Benchmark for C2H2Cl4 (P212121)

Volume: calculated: r²SCAN+rVV10 17.41 Å³/atom | experiment: 18.68 Å³/atom (215 K, diffraction)